Within HSE, zinc phosphide (ZnP2) [No. 33] (pressurized to 20 GPa) is found to have an effective mass of electrons of 0.41 mₑ. Within MS-B86bl, TiNi7 [P-6m2] is found to have a magnetization M of 0.29 Bohr magnetons per atom. Ge4Se3Te [No. 6] (ε_[010] = +0.8%, uniaxial) was studied in rSCAN, where its calculated minimum direct band gap equals 0.937 eV. Within HSE, rubidium iron fluoride (Rb2FeF5) [No. 123] is found to have a magnetization M of 0.00 Bohr magnetons per atom. TiSiGe [No. 38] (-0.75% (010) biaxial strain) was studied in GGA-PBEsol, where its density of states N(E) averaged over approximately EF ± 0.2 eV equals 0.273 states/eV per atom, its strain energy Es equals 1.314 meV atom⁻¹ and its mean biaxial stress (tension positive) equals -1.911 GPa. Within r2SCAN+D3(BJ), C3H6N6O5 [P21/c] is found to have a maximum distance from N to its first-shell neighbors of 1.390 Å. Within r2SCAN+SOC, the Sc-Au-Cu-Ga compound Sc4AuCu2Ga [No. 166] is found to have a formation energy per atom of -0.57 eV per atom. Within optB86b-vdW, CO2 [No. 64] (pressurized to 2 GPa) (remark: without LO-TO splitting) is found to have a highest Γ-point phonon frequency of 2358 cm-1. As measured, CO2 (alpha-CO2 (cubic), Pa-3) has a highest zone-centre phonon of 2344 cm⁻¹ (film, 65 K, infrared transmission spectroscopy). Within rMGGAC, VKSe2O8 [No. 12] (using the KVS2O8 cell parameters) is found to have a magnetization M of 0.00 Bohr magnetons per atom. the Nb-Ru-Al compound NbRuAl [No. 38] was studied in GGA-PBEsol, where its density of states N(E) averaged over approximately EF ± 0.4 eV equals 0.893 states/eV per atom. hafnium tantalum cobalt silicide (HfTaCoSi2) [No. 119] was studied in r²SCAN (remark: doubtful), where its orbital contribution to the magnetic moment of the most magnetic element equals 0.055 μB. A15 V3Si (+1.5% uniaxial deformation along [111], cell otherwise fixed) was studied in vdW-DF2, where its calculated electronic band gap equals 0.00 eV. Experiment gives unstrained V3Si (Pm-3n) a band gap of 0 eV (a metal, no gap). Within MACE-MPA-0 (machine-learned potential), cobalt platinum palladium silicide (CoPtPd6Si8) [No. 6] is found to have a frequency of the lowest Γ-point optical mode (negative values denote imaginary frequencies) of 63.74 cm-1. Within mTASK, tungsten molybdenum oxide (WMoO6) [No. 160] (-1% (0001) biaxial strain) is found to have a calculated electronic band gap of 2.90 eV. Within r²SCAN, PbCaSeO6 [No. 149] (remark: doubtful) is found to have an orientationally averaged effective hole mass (harmonic average) of 4.553 mₑ. Within r²SCAN, SnSiGe2 [No. 38] is found to have a calculated minimum direct band gap of 0.277 eV. FePt2Ga [I4/mmm] (+2% uniaxial strain along [001]) was studied in OFR2, where its magnetization M equals 0.84 Bohr magnetons per atom. lead mercury sulfide (Pb4HgS5) [No. 79] was studied in r²SCAN, where its calculated electronic band gap equals 0.53 eV. MgH12TeO9 [No. 146] was studied in GGA-PBEsol, where its volume per atom equals 8.5 Å3/atom. potassium sodium thallium chloride (KNaTl2Cl8) [No. 82] was studied in PBEsol+D3(BJ) (remark: doubtful), where its orientationally averaged effective hole mass (harmonic average) equals 2.620 mₑ. AgSbTe2 [No. 38] was studied in SOGGA, where its polycrystalline shear wave velocity equals 1.641 km/s and its ΘD (elastic) equals 185.5 K. In the lab, AgSbTe2 (alloy, Fm-3m) shows a transverse speed of sound of 1.629 km/s (97% dense, ultrasonic pulse-echo). the Nb-Ga compound Nb4Ga3 [No. 191] (ε_[1-100] = -0.5%, uniaxial) was studied in SG4, where its volume per atom equals 16.1 Å3/atom. Within LDA, CuBaTeF [No. 129] is found to have an effective mass of electrons of 0.32 mₑ. Mg3Cd3S2Se4 [No. 156] (ε_[11-20] = -1%, uniaxial) was studied in HSE, where its calculated electronic band gap equals 2.22 eV.